Simulation summary

According to r²SCAN+U, CrO(PO4) in #9 has a P–O nearest-neighbor distance of 1.52 Å and a Cr–O nearest-neighbor distance of 1.54 Å.

At the r²SCAN level, the 99Ru nuclear gamma resonance (NGR) spectrum of SrCoRuSi2 in #119 shows a Ru IS vs. Ru metal of -0.22 mm/s, a quadrupole coupling eQV_zz at the Ru site of 0.30 mm/s, an EFG V_zz (Ru) of 3.92 ×10²¹ V/m² and an EFG asymmetry (Ru) of 0.00.

According to r²SCAN, Li6AuCd5 in #71 has a spectral extent of optical hyperbolicity of 0.00 eV and a mean interband ε″ (800–2500 nm) of 27.

At the r²SCAN level, PdAl2 in #62 shows a mean net atomic charge of Pd from Bader analysis of -2.96 e and a mean net atomic charge of Al from Bader analysis of 1.48 e.

At the r²SCAN level, Gd2OsB6 in #55 shows a J_s of 1.66 T and an electron spin polarisation at ε_F of 64 %.

According to r²SCAN+rVV10, Sn2Sb2Te5 in #164 has an EFG V_zz (Sn) of -4.66 ×10²¹ V/m², an EFG asymmetry (Sn) of 0.00, an EFG V_zz (Sb) of 1.27 ×10²¹ V/m², an EFG asymmetry (Sb) of 0.00, an unsigned quadrupole coupling constant (QCC) of Sb of 16.7 MHz and a highest pure quadrupole resonance frequency of antimony of 5.00 MHz.

At the r²SCAN level, Ce6B2C3Br3 in #10 shows a L* value of 62, an a* coordinate in CIELAB color space of 0.00, a yellowness (b*) of 3 and a colour coordinate C* (CIELAB) of 3.

At the r²SCAN level, LiCaGe2 in #62 shows a N_3d(E_F) of Ca in states/(eV·Ca atom) of 0.37, a N_4s(E_F) of Ge in states/(eV·Ge atom) of 0.021 and a N_4p(E_F) of Ge in states/(eV·Ge atom) of 0.41.

According to r²SCAN shifted to the HSE06 gap, Sr4Ru2O9 in #150 has an ordinary refractive index at 589 nm of 2.31 and a n (E ∥ c, λ = 589 nm) of 2.27.

At the r²SCAN level, Pd2Cu3Au in #123 shows a plasma frequency of 5.93 eV, an rms Fermi velocity ⟨v_F²⟩^(1/2) of 8.71 ×10⁵ m/s and a ρ_0 × λ of 12.9 ×10⁻¹⁶ Ω m².

According to r²SCAN, Sr8Pt2Au3 in #65 has a Sr–Pt nearest-neighbor distance of 3.19 Å and a Sr–Au nearest-neighbor distance of 3.24 Å.

According to r²SCAN, PrNi2In in #51 has a bulk resistivity times mean free path along the axis where the product is largest of 21.8 ×10⁻¹⁶ Ω m².

According to r²SCAN, ordered Hf0.25Zr0.75Ru in #47 has a bulk resistivity times mean free path along the axis where the product is largest of 19.4 ×10⁻¹⁶ Ω m².

At the r²SCAN+rVV10 level, C6H2Cl4InN2S4 in #63 shows an energy above the convex hull of 249 meV atom⁻¹, a cohesive energy of 4.44 eV/atom and a crystallographic density D_x of 2.53 g/cm³.

At the r²SCAN+rVV10 level, USb in R-3m shows an EFG V_zz (Sb) of -2.56 ×10²¹ V/m², an EFG asymmetry (Sb) of 0.00, an unsigned quadrupole coupling constant (QCC) of Sb of 33.6 MHz and a highest pure quadrupole resonance frequency of antimony of 10.1 MHz.

At the r²SCAN level, AlPO4·2H2O in P21/c shows an effective mass of holes at 13° to the bc-plane normal of 1.9 m_0, a valence-band hole effective mass at an angle of 13° to c of 2.6 m_0 and a b-axis hole effective mass of 15 m_0.

According to r²SCAN, NaBa3RuO6 in #167 has an EFG V_zz (O) of 6.29 ×10²¹ V/m², an EFG asymmetry (O) of 0.10, an unsigned quadrupole coupling constant (QCC) of O of 3.89 MHz and a highest pure quadrupole resonance frequency of oxygen of 1.17 MHz.

According to r²SCAN+rVV10, C15H13N3O5SZn in #2 has a ΔE_f of -0.33 eV/atom.

According to r²SCAN+rVV10, RbLaBeSe3 in #63 has a n(Rb 4p) per atom summed over filled states of 6.0, a rubidium 4p band centre (filled states only, valence band top at zero) of -10.10 eV, a n(La 5d) per atom summed over filled states of 1.7, a n(La 4f) per atom summed over filled states of 0.2, a lanthanum 4f band centre (filled states only, valence band top at zero) of -0.77 eV and a n(Se 4p) per atom summed over filled states of 4.7.

According to r²SCAN+rVV10, Sb(SO4)F3 in #19 has a mean atomic volume of 13.3 Å3/atom.

According to r²SCAN, YRuRhGa2 in #119 has an interband ε_2 at 3 eV of 9.5 and an interband ε_2 at 5 eV of 6.8.

According to HSE, Na6IrO6 in R-3 has a calculated band-gap energy of 2.36 eV.

According to r²SCAN, Mg2Pt2Ge in #15 has a L* value of 78, an a* coordinate in CIELAB color space of 2, a yellowness (b*) of 4 and a colour coordinate C* (CIELAB) of 5.

According to r²SCAN+rVV10, FeC6N2H4Br2 in #26 has a T_N of 19 K, a magnetic ordering temperature in the mean-field approximation of 53 K, a Curie–Weiss temperature of -29 K, a bandwidth of the spin-wave dispersion of 8.4 meV and a spin-wave velocity along the fastest direction of 3.5 km s⁻¹.

At the r²SCAN+rVV10 level, CCl2F2 in #43 shows a ΔE_f of -1.15 eV/atom.

At the r²SCAN+U level, YBiCr2O8 in #22 shows a bulk modulus B of 127 GPa.

According to r²SCAN+rVV10, C6H2N6O2 in P21/c has a ∂E_g/∂p of -7.2 meV/GPa, a calculated band gap volume deformation potential of 0.16 eV, a calculated dE_g^dir/d ln V of 0.14 eV and a modulus of hydrostatic compression of 22.2 GPa.

At the r²SCAN level, Au2MnAl in #123 shows a real relative permittivity (n² − k²) at 633 nm of -7.3 and an ε_2 at 633 nm of 25.

According to r²SCAN+rVV10, Sr5BiP2 in #140 has a mean Bader atomic volume of strontium of 22.3 Å^3, a mean Bader atomic volume of bismuth of 62.6 Å^3 and a mean Bader atomic volume of phosphorus of 39.0 Å^3.

At the r²SCAN level, Ra3Co2H12 in #164 shows an electron effective mass in the ab plane of 1.8 m_0 and an electron effective mass along [001] of 1.1 m_0.

At the r²SCAN level, K2AlF5·H2O in Cmcm shows a K/G of 2.23, a speed of sound (longitudinal) of 3.99 km s⁻¹, a shear sound velocity of 2.11 km s⁻¹, an average speed of sound of 2.36 km s⁻¹, a Θ_D of 305 K and a glass limit of κ_lat of 0.86 W/m·K.

As measured, InBr (Cmcm) has a band gap of 2.13 eV (an indirect exciton gap, at 2 K, by wavelength-modulated absorption, on a single crystal). According to HSE, InBr in #63 has a calculated band-gap energy of 1.21 eV.